Computed values

We ran PET-MAD-S 1.6 (machine-learned potential) on Si incorporated on the Sb sublattice in ordered Ga0.5Al0.5Sb0.5As0.5 (R3m) (1 in 7) and found that its substitution energy E_sub is 0.66 eV.
We ran PBEsol on the (100) surface of PtNiSi2 (Pmn21) (10.5 Å film) and found that its mean NN distance is 2.309 Å, its vertical distance between the film's topmost and bottommost nuclei is 8.714 Å and its min. internuclear distance is 2.215 Å.
When a neutral Al interstitial in Ru-Cu-Al compound RuCuAl4 (P4/mmm) (24-atom cell, from the pure elements) is calculated with r²SCAN, the ΔEf is 0.85 eV.
When the (010) surface of TaAsP (C2/m) (8.3 Å film) is calculated with r²SCAN, the E_vac − EF is 4.70 eV.
When the (110) facet of Ru-Fe-Ni compound RuFe2Ni (P4/mmm) (8.4 Å film) is calculated with PBE, the DOS near EF (about ±0.2 eV) is 1.455 states/eV per atom, the degree of spin polarisation around EF is 0.81 % and the maximum site-projected spin moment is 2.920 μB.
We ran r²SCAN on the Fe-Co-Ni compound Fe2CoNi2 (Imm2) and found that its magnetic moment is 1.79 μB per atom.
When neutral antisite Pd on the Ge sublattice in calcium palladium germanide (Ca2Pd3Ge) (R-3m) (24-atom cell) is calculated with PBEsol, the mean outward relaxation of the nearest neighbours around the defect is 0.079 Å and the max. displacement of host atoms is 0.117 Å.
We ran rev-vdW-DF2 on an isolated sheet of ordered W0.5Mo0.5Te2 (Pmmn) (1 layer) and found that its valence band maximum below the vacuum level is 4.97 eV.
When the (11-20) surface of MgZnSe2 (P3m1) (4.1 Å film) is calculated with PBE, the E_vac − E_CBM is 3.27 eV.
When a neutral Ru vacancy (next to 4 Nb and 8 Ru) in ordered Ta0.5Nb0.5Ru3 (P4/mmm) (32-atom cell, from the pure elements) is calculated with MACE-MPA-0 (machine-learned potential), the ΔEf is 2.29 eV.
We ran PW91 on an isolated sheet of I1 In1 Te1 and found that its E_vac − E_CBM is 4.23 eV.
We ran r²SCAN on neutral antisite Ta on the Nb sublattice in magnesium tantalum niobium oxide (MgTaNbO6) (P42nm) (36-atom cell, from the pure elements) and found that its ΔEf is -0.68 eV.
When the (001) facet of α-elemental tantalum (11.5 Å film) is calculated with PBE, the E_vac − EF is 3.83 eV. Measurements on it find a work function of 4.15 eV (single crystal, (001) face).
When rubidium hexafluoroarsenate(V) (RbAsF6) (R-3) is calculated with PET-MAD-S 1.6+D3(BJ) (machine-learned potential), the formation energy is -2.70 eV/atom.
We ran HSE06 on Mo2Se3Te (P3m1) and found that its calculated largest Eg near the Fermi energy is 1.161 eV and its calculated HOMO-LUMO gap is 1.161 eV. Experimentally, Mo2Se3Te (alloy, P63/mmc) has an optical gap of 1.42 eV (1 layer, photoluminescence peak).
We ran HSE06@PBE on the (0001) facet of hexagonal germanium oxide (7.6 Å film) and found that its valence band maximum below the vacuum level is 9.58 eV.
We ran PBE on a neutral N vacancy (next to 2 Al and 2 Ga) in ordered Al0.5Ga0.5N (P-4m2) (32-atom cell, from the pure elements) (remark: doubtful: it includes the strain energy of another functional's geometry) and found that its ΔEf is 4.28 eV.
We ran PBE on a neutral N interstitial in C1 N2 Ti3 (P-3m1) (24-atom cell, from the pure elements) and found that its ΔEf is 3.82 eV.
We ran PBE on a (11-20) film of InGaAlAs3 (about 8 Å thick (on the ordered crystal's own axes), with N for the outermost As) and found that its E_vac − E_CBM is 3.95 eV.
When the (11-20) facet of iron palladium (FePd) (R-3m) (9.5 Å film) is calculated with revPBE, the DOS near EF (about ±0.2 eV) is 0.903 states/eV per atom and the maximum site-projected spin moment is 3.155 μB.
We ran PBE on neutral antisite Ru on the Pt sublattice in Ru-Pt compound Ru2Pt (R32) (24-atom cell, Pt-rich) (remark: doubtful: it includes the strain energy of another functional's geometry) and found that its ΔEf is -0.48 eV.
When Ge3STe2 (Cm) is calculated with PBEsol, the a is 7.202 Å, the cell length b is 4.042 Å, the c-axis lattice parameter is 9.785 Å, the D_calc is 5.891 g/cm^3, the mean NN distance is 2.666 Å and the conventional unit cell angle β is 90.95 °.
When a sheet of BiSbTe3 (P2/m) (2 layers) is calculated with PBE+D3(BJ), the calculated direct gap Eg,dir is 0.481 eV.
When ordered Sn0.125Si0.375Ge0.5 (P-43m) is calculated with PBEsol, the GH is 47.92 GPa, the aggregate Young's modulus Y (VRH) is 117.6 GPa and the ΔE_mix vs. F-43m SiGe and F-43m SnGe is 36.60 meV/atom.